Simulation summary

When monoclinic In<sub>3</sub>PSb<sub>2</sub>(010) surface (Cm) (thickness t = 6.7 Å) is calculated with optPBE-vdW, the electron affinity is 4.5 eV.
We ran r2SCAN on the (110) face of tetragonal MnRh<sub>5</sub>In<sub>4</sub> intermetallic (P4/mmm) (thickness t = 4.5 Å) and found that its density of states within about 0.2 eV of the Fermi level is 0.673 states/eV per atom, its spin polarisation near the Fermi level is 0.32 % and its largest spin moment on one atom is 4.142 μB.
When D019 Fe<sub>3</sub>Sn (P6<sub>3</sub>/mmc) is calculated with LAK, the density of states within about 0.4 eV of the Fermi level is 0.472 states/eV per atom, the spin polarisation near the Fermi level is -38.31 % and the largest spin moment on one atom is 2.859 μB. As measured, it has an ordered moment of 2.2 μB (for Fe, saturation magnetisation).
We ran LDA on monoclinic barium tungsten oxide (BaW<sub>2</sub>O<sub>6</sub>) (C2/m) (remark: doubtful: it includes the strain energy of another functional's geometry) and found that its formation energy is -2.7 eV/atom.
When a neutral Si-site vacancy (V<sub>Si</sub>) in rhombohedral cobalt zinc silicide (Co<sub>4</sub>ZnSi<sub>3</sub>) (R3) (32-atom simulation cell, with respect to the elemental phases) is calculated with r2SCAN (remark: doubtful), the formation energy is 3.2 eV.
When orthorhombic Ni<sub>10</sub>As<sub>2</sub>Te<sub>3</sub>Se (Amm2) is calculated with r2SCAN+D3(BJ), the mean distance from Se to its 4 nearest neighbours is 2.319 Å.
We ran HSE06 on a neutral Al vacancy in MoPd6Al (P4/mmm) (32-atom cell, from the pure elements) (remark: doubtful: it includes the strain energy of another functional's geometry) and found that its formation energy is 3.3 eV.
We ran PBEsol on a neutral Ti interstitial (Ti<sub>i</sub>) in triclinic hafnium titanium nitride (Hf<sub>2</sub>Ti<sub>2</sub>N<sub>3</sub>) (P-1) (35-atom simulation cell, with respect to the elemental phases) and found that its formation energy is 5.8 eV.
When Pd at the Au position (Pd<sub>Au</sub>) (11-fold site) in hexagonal ZrAu<sub>3</sub>Al<sub>2</sub> intermetallic (P6<sub>3</sub>/mmc) (sublattice concentration 1/18) is calculated with r2SCAN, the substitution energy is -0.7 eV.
We ran r2SCAN on Li at the Ni position (Li<sub>Ni</sub>) in hexagonal Ni<sub>3</sub>Sn intermetallic (P6<sub>3</sub>/mmc) (sublattice concentration 1/18) and found that its density of states within about 0.4 eV of the Fermi level is 0.729 states/eV per atom.
When orthorhombic Sc<sub>5</sub>TiRu<sub>6</sub> intermetallic (Cmmm) is calculated with r2SCAN, the lattice constant a is 4.481 Å, the lattice constant b is 13.42 Å and the lattice constant c is 6.356 Å.
We ran PBEsol on monoclinic La<sub>2</sub>PdZn intermetallic (P2<sub>1</sub>/m) and found that its elastic Debye temperature is 139.2 K.
We ran r2SCAN on a neutral O-site vacancy (v<sub>O</sub>) (site 5 of 5) in triclinic NiSe<sub>2</sub>V<sub>2</sub>O<sub>10</sub> (P-1) (supercell size: 30 atoms) and found that its net spin moment of the cell is 6 μB and its largest spin moment on one atom is 1.654 μB.
When a neutral Rh-site vacancy (V<sub>Rh</sub>) in tetragonal RhAl<sub>3</sub> intermetallic (P4<sub>2</sub>/mnm) (32-atom supercell, Rh-rich conditions) is calculated with LDA (remark: doubtful: it includes the strain energy of another functional's geometry), the formation energy is 3.0 eV.
When the (110) face of tetragonal TiNb<sub>2</sub>Mo<sub>3</sub> intermetallic (P4/mmm) (thickness t = 4.5 Å) is calculated with HSE06 (remark: doubtful: it includes the strain energy of another functional's geometry), the surface energy is 2.7 J/m2.
We ran PBEsol on a neutral Be-site vacancy (V<sub>Be</sub>) (12-fold site) in tetragonal Be<sub>12</sub>Nb intermetallic (I4/mmm) (52-atom supercell, Nb-rich conditions) and found that its formation energy is 1.5 eV.
When hexagonal uranium boride (UB<sub>2</sub>) (P6/mmm) is calculated with PBEsol, the density of states within about 0.4 eV of the Fermi level is 0.966 states/eV per atom.
We ran HSE06 on rhombohedral Ru (R-3m) and found that its density of states within about 0.2 eV of the Fermi level is 0.676 states/eV per atom and its mean Fermi velocity is 6.717 10⁵ m/s.
When K at the Sr position (K<sub>Sr</sub>) (site 1 of 2) in tetragonal barium strontium titanium oxide (BaSr<sub>3</sub>Ti<sub>4</sub>O<sub>12</sub>) (P4/mmm) (sublattice concentration 1/6) is calculated with PBEsol, the substitution energy is 4.5 eV.
We ran PBEsol on P at the As position (P<sub>As</sub>) (site 2 of 2) in tetragonal titanium nickel arsenide (Ti<sub>3</sub>Ni<sub>4</sub>As<sub>4</sub>) (I-42m) (sublattice concentration 1/12) and found that its substitution energy is -0.4 eV.
When Li at the Sn position (Li<sub>Sn</sub>) in orthorhombic silver tin titanium sulfide (Ag<sub>2</sub>SnTiS<sub>4</sub>) (Pmn2<sub>1</sub>) (sublattice concentration 1/4) is calculated with r2SCAN, the lattice constant a is 8.519 Å, the lattice constant b is 6.791 Å, the lattice constant c is 6.523 Å, the mean distance from the doped site to its 4 nearest neighbours is 2.460 Å and the change in volume per atom is -1.442 %.
We ran HSE06 on CoPt3 (Pm-3m) and found that its density of states within about 0.2 eV of the Fermi level is 0.521 states/eV per atom, its spin polarisation near the Fermi level is 3.71 % and its largest spin moment on one atom is 2.499 μB. In the lab, it shows an ordered moment of 1.64 μB (for Co, polarized neutron diffraction).
When a neutral Rh-site vacancy (V<sub>Rh</sub>) in orthorhombic YSc<sub>2</sub>RhAl<sub>3</sub>Si<sub>2</sub> (Amm2) (supercell size: 36 atoms) is calculated with SCAN+rVV10, the density of states within about 0.4 eV of the Fermi level is 0.375 states/eV per atom.
When Ga at the Mg position (Ga<sub>Mg</sub>) in rhombohedral calcium magnesium titanium oxide (CaMgTi<sub>2</sub>O<sub>6</sub>) (R3) (sublattice concentration 1/4) is calculated with LDA, the calculated widest gap near the Fermi level is 3.338 eV and the calculated gap between filled and empty levels is 0.000 eV.